{"compound": "Y₄SiSe₃", "space_group": "Pm-3m, cubic", "method": "r2SCAN", "formation energy [eV/atom]": -1.81}
{"compound": "YMg₂ intermetallic", "space_group": "Fd-3m, cubic", "experiment": "YMg2 (P63/mmc): formation enthalpy -42.61 kJ/mol (calorimetry)", "method": "r2SCAN", "formation energy [eV/atom]": -0.11}
{"compound": "Ni₂BeAl intermetallic", "space_group": "Fm-3m, cubic", "method": "r2SCAN", "formation energy [eV/atom]": -0.51}
{"compound": "Ti5VC3N3", "space_group": "C2/m", "method": "r2SCAN", "formation energy [eV/atom]": -1.40}
{"compound": "copper zinc indium sulfide Cu₂ZnIn₂S₅", "space_group": "Cm, monoclinic", "method": "HSE06", "formation energy [eV/atom]": -0.69}
{"compound": "Cu3Sn", "space_group": "P63/mmc", "experiment": "Cu3Sn (orthorhombic Cu3Ti type, Pmmn): formation enthalpy -32.8 kJ/mol", "method": "r2SCAN+rVV10", "formation energy [eV/atom]": 0.01}
{"compound": "lithium lanthanum titanium telluride LiLaTi₂Te₆", "space_group": "Cmc2₁, orthorhombic", "method": "r2SCAN", "formation energy [eV/atom]": -1.03}
{"compound": "SrGeO₃", "space_group": "P-1, triclinic", "method": "r2SCAN", "formation energy [eV/atom]": -2.52}
{"compound": "MnCo₃ intermetallic", "space_group": "P4/mmm, tetragonal", "method": "r2SCAN", "formation energy [eV/atom]": -0.11}
{"compound": "Al₂Ga₃Cu₅Se₉S", "space_group": "C2, monoclinic", "method": "r2SCAN", "formation energy [eV/atom]": -0.66}
{"compound": "hafnium telluride HfTe", "space_group": "P4/nmm, tetragonal", "method": "r2SCAN+rVV10", "formation energy [eV/atom]": -0.80}
{"compound": "orthorhombic perovskite RuCaO₃", "method": "r2SCAN", "formation energy [eV/atom]": -2.08}
{"compound": "bismuth copper telluride BiCuTe₂", "space_group": "P3m1, trigonal", "experiment": "BiCuTe2 (phase not stated): formation enthalpy -61.3 kJ/mol (298 K, EMF)", "method": "r2SCAN", "formation energy [eV/atom]": -0.16}
{"compound": "potassium telluride KTe₂", "space_group": "C2/c, monoclinic", "method": "r2SCAN", "formation energy [eV/atom]": -0.70}
{"compound": "sodium arsenide NaAs", "space_group": "P4/mmm, tetragonal", "experiment": "NaAs (P212121): formation enthalpy -96.2 kJ/mol (single crystal, 298.15 K)", "method": "r2SCAN", "formation energy [eV/atom]": -0.34}
{"compound": "manganese vanadium oxide MnVO₄", "space_group": "C2/m, monoclinic", "method": "r2SCAN+U", "formation energy [eV/atom]": -2.19}
{"compound": "nickel iron oxide Ni₂FeO₃", "space_group": "Immm, orthorhombic", "method": "r2SCAN", "formation energy [eV/atom]": -1.17}
{"compound": "lutetium gold scandium sulfide LuAu₂ScS₄", "space_group": "Pmc2₁, orthorhombic", "method": "r2SCANh", "formation energy [eV/atom]": -1.44}
{"compound": "zinc-blende GaSb", "space_group": "F-43m, cubic", "experiment": "formation enthalpy -41.8 kJ/mol (298 K)", "method": "r2SCAN+rVV10", "formation energy [eV/atom]": -0.20}
{"compound": "copper oxide Cu₃O₄", "space_group": "P4/mnc, tetragonal", "method": "r2SCAN+U", "formation energy [eV/atom]": -0.58}
{"compound": "CAsOF₇", "space_group": "P-1, triclinic", "method": "rev-vdW-DF2", "formation energy [eV/atom]": -1.90}
{"compound": "copper tantalum molybdenum oxide CuTaMoO₆", "space_group": "C2, monoclinic", "system": "non-spin-polarized", "method": "r2SCAN", "formation energy [eV/atom]": -2.13}
{"compound": "SrPb4Te5", "space_group": "Immm", "method": "r2SCAN+rVV10", "formation energy [eV/atom]": -0.79}
{"compound": "La2Cu2O5", "space_group": "P42/m", "method": "r2SCAN+U", "formation energy [eV/atom]": -2.45}
{"compound": "bismuth magnesium telluride Bi₂Mg₂Te₅", "space_group": "P-3m1, trigonal", "method": "r2SCAN+rVV10", "formation energy [eV/atom]": -0.59}
{"compound": "samarium molybdenum oxide Sm₇Mo₇O₃₀", "space_group": "P-1, triclinic", "method": "r2SCAN+U", "formation energy [eV/atom]": -2.76}
{"compound": "AlV4Se8", "space_group": "F-43m", "method": "r2SCAN", "formation energy [eV/atom]": -0.99}
{"compound": "Cs₂Au₃ intermetallic", "space_group": "Immm, orthorhombic", "method": "rev-vdW-DF2", "formation energy [eV/atom]": -0.33}
{"compound": "Sc2Fe", "space_group": "P-1", "method": "r2SCAN", "formation energy [eV/atom]": 0.03}
{"compound": "Co₂VTaNaSb₃", "space_group": "P3m1, trigonal", "method": "r2SCAN", "formation energy [eV/atom]": -0.28}
{"compound": "SbTe₅", "space_group": "P-3m1, trigonal", "method": "r2SCAN+rVV10", "formation energy [eV/atom]": 0.01}
{"compound": "copper hafnium tantalum oxide Cu₃HfTa₃O₁₁", "space_group": "C2/c, monoclinic", "method": "r2SCAN", "formation energy [eV/atom]": -2.52}